GaAl4P3As2 in R3m; MACE-MPA-0 (machine-learned potential); volume 21.7 Å³ per atom
Ba3 Se9 Sr1 Ta2 in P-3m1; DFT (r2SCAN); volume 31.3 Å³ per atom
beta-cristobalite silicon(IV) oxide in I-42d; PET-OMAD-S (machine-learned potential); volume 15.3 Å³ per atom; vs lab value: SiO2 (P3221): volume = 12.57 Å³/atom (diffraction)
CaZnPH in R-3m; SOGGA11; volume 17.5 Å³ per atom
Ag1 Mo1 Zr2 in P4/mmm; DFT (LDA); volume 18.2 Å³ per atom
BaScLiSSe2 in Cmcm, -1% biaxial strain in the (100) plane; r2SCAN+D3(BJ)-ATM; volume 22.8 Å³ per atom
Ti4 W1 in I4/m; GAM; volume 16.9 Å³ per atom
Cd2 S4 Si1 in I-42m, uniaxial strain ε = +1% along [100]; vdW-DF3-opt1; volume 24.0 Å³ per atom
Ag1 O4 V1 Zn1 in I-4, +1.6% biaxial strain parallel to (100); hybrid DFT (HSE06); volume 15.9 Å³ per atom
H4 Te1 Y2 in R-3m; MACE-MPA-0 (machine-learned potential); volume 14.0 Å³ per atom
Al1 In2 La1 Zn1 in I-4m2; DFT (r2SCAN); volume 23.7 Å³ per atom
magnesium thioindate in P-42m; MS2; volume 25.2 Å³ per atom; vs lab value: MgIn2S4 (Fd-3m): volume = 21.80 Å³/atom (diffraction)
PdAl in P213; PET-MAD-S 1.6 (machine-learned potential); volume 14.4 Å³ per atom
HfCr2 in Fd-3m; MACE-MPA-0 (machine-learned potential); volume 15.2 Å³ per atom
Ga3 Ir2 Pd1 in P4/mmm; DFT-PBEsol; volume 14.0 Å³ per atom
Cu2 O2 Sr1 in I41/amd, uniaxial strain ε = -2% along [001]; PET-OMAD-S (machine-learned potential); volume 14.3 Å³ per atom
Al1 Au1 Y4 Zn2 in R-3m; DFT (r2SCAN); volume 23.0 Å³ per atom
RbSnAs in P3m1; PET-OMat-S+D3(BJ) (machine-learned potential); volume 33.3 Å³ per atom
Al2 Lu1 N3 in Imm2; SCAN+rVV10; volume 12.1 Å³ per atom
cubic strontium difluoride in Fm-3m; PET-MAD-S 1.6 (machine-learned potential); volume 16.2 Å³ per atom; vs lab value: volume = 15.54 Å³/atom (diffraction)
Cd3ZnS4 in R3m; optB88-vdW; volume 24.4 Å³ per atom
Rh2Cu3 in R-3m, +0.5% biaxial strain in the (0001) plane; PET-MAD-S 1.6 (machine-learned potential); volume 12.7 Å³ per atom
Cl4 H2 K1 Tl1 in I422; hybrid DFT (HSE06); volume 25.2 Å³ per atom
Lu5ScTaO12 in P1; MACE-MPA-0 (machine-learned potential); volume 12.7 Å³ per atom
B20 nickel monosilicide in P213, uniaxial strain ε = +2.4% along [111]; DFT (r2SCAN); volume 11.2 Å³ per atom; vs lab value: unstrained NiSi (Pnma): volume = 12.10 Å³/atom (diffraction)
BaPt2BAs in I4mm; DFT (r2SCAN); volume 20.2 Å³ per atom
Cu2 Sn1 Te3 in Imm2, under 4.5 GPa; DFT (r2SCAN); volume 26.7 Å³ per atom
Ag2 As1 Bi1 Sc4 Se4 in C222; MS0; volume 29.3 Å³ per atom
rhenium diboride in R-3m; DFT-PBEsol; volume 8.8 Å³ per atom; vs lab value: ReB2 (P63/mmc): volume = 9.08 Å³/atom (diffraction)
KBrF6 in R-3m; DFT (r2SCAN); volume 14.9 Å³ per atom
Rh2 Ta1 Zn1 in I4/mmm; SCAN+rVV10; volume 14.2 Å³ per atom
Cs3AuI2 in Immm; PET-OMat-S (machine-learned potential); volume 57.8 Å³ per atom